Experimentally, GeMgO3 (R-3) has a highest zone-centre phonon of 719 cm⁻¹ (powder, 293 K, Raman spectroscopy). With DFT-r2SCAN, we obtain for monoclinic GeMgO3 [C2/m] (remark: without LO-TO splitting) a top optical phonon of 854 cm-1.
Calculations on trigonal Hf3S5Te3Zr [P3m1] with r2SCAN+D3(BJ) yield an energy of formation of -1.54 eV/atom.